Computed values

compound  symmetry  case  theory  remark  result  experimental value
tetragonal YNbO4  I41/a  +2.4% biaxial strain in the (001) plane, other dimensions held  r2SCAN  -  calculated energy band gap 4.3 eV  unstrained YNbO4 (C2/c): band gap = 4.4 eV (transmittance)
triclinic Li₂HgBr₂I₂  P1  -  HSE06  -  calculated energy band gap 3.3 eV  -
orthorhombic LaNiO₃  Imma  [010], [001] shear strain component = +2.25%  PET-MAD-S 1.6 (machine-learned potential)  -  lowest ω_opt(Γ) (< 0 if imaginary) 61.53 cm⁻¹  -
rhombohedral boron suboxide (B₆O)  R-3m  P = 2 GPa  r2SCAN  -  a-axis lattice constant 5.364 angstrom; c-axis length 12.23 angstrom; density 2.642 g/cc; nearest-neighbor distance averaged over all atoms 1.572 angstrom; shortest O nearest-neighbour distance 1.488 angstrom; first-shell O bond distance (max.) 1.488 angstrom  B6O (B4C type, R-3m) at ambient pressure: density = 2.64 g/cm³ (powder); B6O (rhombohedral, alpha-boron related, R-3m) at ambient pressure: a = 5.385, c = 12.32 Å (hexagonal setting, powder X-ray diffraction)
monoclinic K₃Ag₂AuF₆  C2/m  -  AK13  -  m_e* 2.43 m_0  -
orthorhombic Hf₃VO₈  Immm  -  SevenNet-0 (machine-learned potential)  doubtful: the cell and its end members may not have kept one structure  ΔE_mix vs. P42/mnm VO₂ and P42/mnm HfO₂ 21.24 meV/atom  -
rhombohedral NaBiSn₂O₆  R3  -  r2SCAN+D3(BJ)-ATM  -  volume per atom 13 Å³/atom  -
monoclinic Ca₆Se₃TeS₂  C2/m  -  PBEsol  -  direction-averaged hole mass m_h (harmonic mean) 0.423 m_0; arithmetic mean of the Voigt and Reuss shear moduli 34.46 GPa; Young's modulus (Voigt–Reuss–Hill average) 84.65 GPa; Voigt-Reuss-Hill Poisson ratio ν_VRH 0.228; longitudinal wave velocity of the polycrystalline aggregate 5.168 km s⁻¹  -
rhombohedral B₄PBiSb₂  R3m  -  PET-OMAD-S (machine-learned potential)  -  lowest ω_opt(Γ) (< 0 if imaginary) 50.96 cm⁻¹  -
Ba2ScTaO6  I4/m  on the lattice of Sr2ScTaO6  PBEsol  -  calculated energy band gap 3.2 eV  unstrained Ba2ScTaO6 (Fm-3m): band gap = 4.66 eV (powder, diffuse reflectance)
orthorhombic CdZnSeTe  I2₁2₁2₁  P = 2 GPa  CHGNet 0.3.0+D3(BJ) (machine-learned potential)  doubtful: it relaxed to a cell whose proportions differ from the given one's by over 8%  lowest ω_opt(Γ) (< 0 if imaginary) 11.15 cm⁻¹  -
monoclinic La₂SeSO₆Cl₂  Pm  -  PBEsol  -  E_form -2.2 eV/atom  -
tetragonal Pt₂Cu₅Ni  I4/mmm  (100) plane strained biaxially by -2%  r2SCAN+SOC  -  volume per atom 12 Å³/atom  -
Ta2W3V4  P-3m1  -  HISS  -  calculated energy band gap 0.0 eV  -
SnSe  P3m1  -  optB88-vdW  doubtful: it relaxed to a cell whose proportions differ from the given one's by over 8%  E_form -0.5 eV/atom  SnSe (Pnma): formation enthalpy = -83.27 kJ/mol, or -0.4315 eV/atom (298 K, Knudsen effusion mass spectrometry)
tetragonal MgLiCuSnS₄  I-4  -  rev-vdW-DF2  -  volume per atom 22 Å³/atom  -